{"compound": "SrTiO3", "space_group": "No. 148", "system": "(11-20) face, 5.4 Å film", "method": "rev-vdW-DF2", "ionization potential [eV]": 5.9, "experimental value": "SrTiO3 (cubic perovskite, Pm-3m): ionisation energy = 7.5 eV ((001) face, photoelectron spectroscopy)"}
{"compound": "RhBi2", "space_group": "P-1", "method": "r2SCAN", "lattice constant a [Å]": 6.899, "lattice constant b [Å]": 7.110, "lattice constant c [Å]": 7.130, "density [g/cm³]": 10.94, "mean distance to the nearest neighbour [Å]": 2.757, "shortest distance between two atoms [Å]": 2.710, "experimental value": "a = 6.743, b = 7.03, c = 7.067 Å (295 K, X-ray diffraction, on the paper's own axes); RhBi2 (arsenopyrite, P21/c): density = 11.86 g/cm³ (298 K)"}
{"compound": "CoGaGe", "space_group": "No. 216", "system": "(110) face, 9.8 Å film", "method": "LDA", "remark": "doubtful: it includes the strain energy of another functional's geometry", "surface energy [J/m2]": 1.5}
{"compound": "Zr2Mo2C3", "space_group": "No. 160", "system": "neutral zirconium self-interstitial (Zr_i), 28-atom cell", "method": "PBEsol", "density of states within about 0.4 eV of the Fermi level [states/eV per atom]": 0.420}
{"compound": "Ba3ZrCr2O9", "space_group": "P-3m1", "system": "neutral O vacancy (next to 2 Cr), 30-atom cell", "method": "BEEF-vdW", "density of states within about 0.4 eV of the Fermi level [states/eV per atom]": 0.328, "spin polarisation near the Fermi level [%]": 99.89, "net spin moment of the cell [μB]": 10, "largest spin moment on one atom [μB]": 2.306}
{"compound": "CaGa4", "space_group": "No. 139", "system": "(100) face, 10.8 Å film", "method": "r2SCAN", "work function [eV]": 4.0}
{"compound": "RhCo3", "space_group": "No. 221", "method": "PBEsol", "lattice constant a [Å]": 3.569}
{"compound": "2H-CuAlO2", "space_group": "P63/mmc", "system": "Ti substituting for Al, 1 in 18", "method": "PBEsol+DMFT", "largest lasting moment of a d shell in the paramagnet [μB]": 0.954, "largest instantaneous moment of a d shell [μB]": 1.338}